Simulation summary

Crystal & Symmetry & Case & experimental value & Functional & Result \\
\hline
monoclinic yttrium scandium indium nitride Y₃Sc₂InN₆ & P2/m & uniaxial strain ε = +0.75% along [100] & - & PW91 & reciprocal of the direction-averaged inverse hole effective mass 0.479 m_0 \\
tetragonal potassium copper vanadium oxide K₂CuV₂O₇ & P4̄2₁m & - & - & r2SCAN meta-GGA & computed Eg sampled on the k-grid (possibly larger than the full-zone gap, set to 0 when less than 0.1 eV) 1.26 eV \\
cubic K3Bi & Fm-3m & - & K3Bi (P63/mmc): volume 45.17 Å³/atom (diffraction) & DFT-LDA & mean atomic volume 36 Å³/atom \\
tetragonal CS₂Ti₂ & I4/mmm & - & - & r2SCAN+rVV10 & mass per unit volume 3.222 g/cm3; average nearest-neighbor distance 2.231 Å; unit cell dimension a 4.050 Å; unit-cell edge length c 10.80 Å; average distance from the Ti site to its 2 nearest neighbors 2.025 Å \\